| formula | space group | system | functional | remark | result | measured |
|---|---|---|---|---|---|---|
| zinc-blende SiGe | F-43m | - | r2SCAN | - | calculated energy band gap 0.83 eV | Si0.5Ge0.5 (alloy, amorphous): optical gap = 1.43 eV (film, hydrogenated a-Si,Ge:H, about 50 at.% Ge, magnetron sputtered, Tauc plot) |
| AlCaSi | - | film, in (11-20) orientation,, about 10 Å thick (on the ordered crystal's own axes), with Ba for the outermost Ca | PBE | - | mean NN distance 2.692 Å; separation of the outermost nuclei along the surface normal 9.539 Å; nearest-neighbour separation between a substitutional atom and the host film 3.209 Å | - |
| beta-TaNO | P21/c | (001) surface, 10.3 Å film | TPSS | - | ionisation energy 6.90 eV | - |
| Fe7Co | I4/mmm | neutral Co vacancy, under -2.4% of biaxial strain in the (001) plane, 32-atom cell, Co-rich | PBEsol | doubtful | E_f 2.31 eV | - |
| ordered Si0.5Ge0.25Sn0.25 | P-4m2, no. 115 | neutral V_{Ge}, 32-atom cell, from the pure elements | AM05 | doubtful: it includes the strain energy of another functional's geometry | E_f 3.28 eV | - |
| ordered Zr0.75Ti0.25O2 | Fmm2, no. 42 | - | r2SCAN | - | calculated widest DOS gap near the Fermi level EF 3.836 eV; calculated energy gap between occupied and unoccupied states 3.836 eV | - |
| ordered Hg0.5Zn0.5Se | P63mc, no. 186 | - | Stillinger-Weber (force field) | - | arithmetic mean of the Voigt and Reuss shear moduli 22.50 GPa; E_Hill 59.88 GPa; single-crystal elastic constant C11 100.4 GPa; single-crystal elastic constant C12 47.18 GPa; single-crystal elastic constant C13 38.56 GPa; single-crystal elastic constant C33 84.46 GPa | - |
| AuAlTe2 | R3m | (11-20) surface, 4.5 Å film | SevenNet-0 (machine-learned potential) | - | surface energy 0.04 J/m2 | - |
| MnVO4 | Pmn21 | (100) surface, 7.2 Å film | WC | doubtful: it includes the strain energy of another functional's geometry | surface energy 1.11 J/m2 | - |
| rock-salt TiN | Fm-3m | (001) surface, 10.5 Å film | PBEsol | - | work function 2.93 eV | TiN (Fm-3m): work function = 3.9 eV (device electrode) |
| NiRuSi2 | Pmn21, no. 31 | - | MACE-MPA-0 (machine-learned potential) | - | compression modulus 190 GPa | - |
| AlGa2P3 | Imm2, no. 44 | (010) facet, 5.8 Å film | MS2 | - | E_vac − E_CBM 5.16 eV | - |
| 1T-HfS2 | P-3m1 | - | PBE+D3(BJ) | - | unit cell dimension a 3.606 Å; c-axis length 5.768 Å; crystal density 6.203 g cm⁻³; mean NN distance 2.541 Å; average spacing between adjacent layers 5.768 Å | a = 3.632 Å (CdI2 type), density = 6 g/cm³ (hexagonal) |
| rock-salt AlAs | Fm-3m, no. 225 | - | r2SCAN | - | electronic density of states near the Fermi level (within about 0.4 eV) 0.334 states/eV per atom | - |
| InBP2 | R3m, no. 160 | (11-20) facet, 5.4 Å film | optB86b-vdW | - | ionisation energy 4.38 eV | - |
| Pb2SSe | P4/nmm | (100) surface, 6.4 Å film | PBEsol | - | ionisation energy 4.49 eV | - |
| ordered Ge0.5Si0.5S2 | I-4, no. 82 | Bi_{Si}, 1 in 5 | PBEsol | doubtful: it includes the strain energy of another functional's geometry | substitution energy E_sub 2.84 eV | - |
| ordered Sn0.5Si0.5O2 | Cmmm, no. 65 | neutral V_{O} (next to 1 Si and 2 Sn), under +1.5% of biaxial strain in the (001) plane ({001} on the underlying tetragonal axes), 24-atom cell | HSE06@PBE | - | calculated widest DOS gap near the Fermi level EF 3.359 eV; calculated energy gap between occupied and unoccupied states 3.359 eV | - |
| Mo2TeSSe2 | - | atomically thin sheet | HSE06@PBE | - | calculated energy band gap 1.83 eV | - |
| open-framework Si (Si24) | - | Sb_{Si} (site 3 of 3), 1 in 36 | LDA | - | calculated widest DOS gap near the Fermi level EF 0.295 eV; calculated energy gap between occupied and unoccupied states 0.000 eV | undoped Si (open-framework Si24, Cmcm): band gap = 1.3 eV (quasidirect) |
| La2Al3In | Pmm2 | Zn substituting for Al (next to 2 Al and 1 In), 8.33% Zn | PBEsol | - | unit cell dimension a 3.807 Å; lattice parameter b 4.693 Å; c-axis length 8.149 Å; mean dopant-site bond length (CN = 3) 2.687 Å; volume change per atom -0.347 % | - |
| CaF2-type NiSi2 | - | (111) facet, 15.6 Å film | PBE | - | electronic density of states near the Fermi level (within about 0.2 eV) 0.326 states/eV per atom | - |
| ZrNbO4 | P-4m2, no. 115 | - | PBEsol | - | unit cell dimension a 3.558 Å; c-axis length 5.060 Å; crystal density 6.432 g cm⁻³; mean NN distance 2.058 Å; avg. distance from Zr to its 4 NNs 2.075 Å | - |
| ferroelectric LiTaO3 | R3c | (11-20) surface, 7.7 Å film | PBEsol | - | ionisation energy 7.02 eV | - |
| ZrCaO3 | P3m1, no. 156 | (11-20) facet, 7.1 Å film | HSE06@PBE | - | E_vac − E_CBM 0.89 eV | - |
| In2NAs | P3m1, no. 156 | (11-20) facet, 7.9 Å film | PET-OMAD-S (machine-learned potential) | - | surface energy 0.29 J/m2 | - |
| Al3Sc2YN6 | Cm, no. 8 | - | HSE06 | - | calculated energy band gap 2.07 eV | - |
| PtSeS | P3m1, no. 156 | neutral S_{Se} (site 2 of 3), 36-atom cell | r2SCAN+D3(BJ) | - | electronic density of states near the Fermi level (within about 0.4 eV) 0.080 states/eV per atom | - |
| GaAl2N3 | Cm | neutral N vacancy (site 2 of 6), 36-atom cell | PBE | - | calculated widest DOS gap near the Fermi level EF 2.454 eV; calculated energy gap between occupied and unoccupied states 0.000 eV | GaAl2N3 (alloy, P63mc): band gap = 4.87 eV (film, optical transmittance and reflectance) |
| ordered W0.5Mo0.5O2 | Cmmm, no. 65 | - | PBEsol | - | formation enthalpy -2.01 eV atom⁻¹ | - |
| HfSSe | Cm | sheet, 1 layer | PBE+D3(BJ) | - | mean NN distance 2.578 Å; separation of the outermost nuclei along the surface normal 3.221 Å; unit cell dimension a 3.671 Å; lattice parameter b 19.04 Å | - |
| ZrHfSc4O10 | Amm2, no. 38 | - | SevenNet-0 (machine-learned potential) | - | formation enthalpy -3.56 eV atom⁻¹ | - |